Simulation summary

- ZnS (P6_3mc, hexagonal), +1.2% axial strain in the [11-20] direction: r²SCAN me* 0.19 m₀ [experiment: unstrained ZnS (F-43m): electron mass 0.2 m_e (infrared cyclotron resonance in pulsed fields)]
- CdRhSr2N (P4/mmm, tetragonal), in the unit cell of Sr2RhZnN: PBEsol+SOC density of electronic states g(E) within roughly 0.2 eV on either side of the Fermi level 0.378 states/eV per atom